Q: What does r2SCAN+D3(BJ) give for tetragonal CuAgB₂S₄ (I4̄) (remark: doubtful: it includes the strain energy of another functional's geometry)?
A: The formation energy per atom is -0.42 eV/atom.

Task: estimate the PET-OMat-S (machine-learned potential) result for tetragonal Ba₄Cu₈SnBiAs₆ (I4̄2m).
Answer: atomic volume 21.4 Å3/atom

Q: What does HSE06 give for tetragonal Au₄Sn (I4/m)?
A: The formation energy per atom is -0.03 eV/atom.

Task: estimate the PET-MAD-S 1.6 (machine-learned potential) result for trigonal MgHg₃SeTe₃ (P3m1) (remark: without LO-TO splitting).
Answer: highest phonon wavenumber at q = 0 (without LO–TO splitting) 263 cm-1

Q: What does PET-OMat-S (machine-learned potential) give for tetragonal Cr₈N (P4₂/mnm) (on the lattice of V8N)?
A: The C44 is 90.30 GPa, the ν_VRH is 0.280, the polycrystalline longitudinal elastic wave velocity vl is 6.868 km s⁻¹, the isotropic aggregate VS is 3.796 km s⁻¹ and the elastic-constant Debye temperature TD is 541.3 K.

Task: estimate the LDA result for trigonal Rh₂Ni (P3̄m1).
Answer: net magnetic moment μ 0.16 μ_B/atom

Q: What does GAM give for monoclinic Mg₃AsCl₃ (Pm)?
A: The electron effective mass m* is 0.31 m_0.

Q: What does rev-vdW-DF2 give for cubic TiCo (Pm3̄m)?
A: The electronic density of states near the Fermi level (within about 0.2 eV) is 1.226 states/eV per atom, the mean Fermi velocity ⟨vF⟩ is 3.171 10⁵ m/s, the degree of spin polarisation around EF is 5.47 % and the max. atomic spin moment ms is 0.660 μB.

Q: What does PET-OMat-S (machine-learned potential) give for tetragonal MgScAg₂ (P4/mmm) (on the lattice of MgYAg2)?
A: The shear modulus (VRH average) is 18.96 GPa, the Hill-averaged Young's modulus is 49.52 GPa, the C11 is 56.44 GPa, the C12 is 30.35 GPa, the C13 is 38.07 GPa and the C33 is 59.87 GPa.

Q: What does HSE06 give for SnHg2Cd3Se6 (C2)?
A: The calculated band gap Eg is 0.00 eV.

Q: What does r2SCAN give for PdPtSi2 (P4mm)?
A: The electronic density of states near the Fermi level (within about 0.2 eV) is 0.180 states/eV per atom and the mean Fermi velocity ⟨vF⟩ is 7.652 10⁵ m/s.

Task: estimate the WC result for 2H-CuAlO2 (P63/mmc) (+2.25% shear strain between [1-100] and [0001]).
Answer: calculated band gap Eg 1.91 eV

Measurements on C5H6IN3O2 (P212121) at ambient pressure find a volume of 12.28 Å³/atom (173 K, diffraction).
Task: estimate the r2SCAN+D3(BJ) result for orthorhombic C₅H₆IN₃O₂ (P2₁2₁2₁) (at 1 GPa).
Answer: atomic volume 11.3 Å3/atom

Task: estimate the PET-OMat-S (machine-learned potential) result for rhombohedral Co₃Zn (R3̄m).
Answer: B0 149 GPa

Task: estimate the PET-OMat-S (machine-learned potential) result for tetragonal Hf₂CoIr₂NiAl₂ (P4̄m2).
Answer: lowest zone-centre optic mode frequency (negative when imaginary) 80.03 cm-1

Q: What does PET-OMAD-S (machine-learned potential) give for CuAg2VS3Se (Cm)?
A: The lowest zone-centre optic mode frequency (negative when imaginary) is 49.44 cm-1.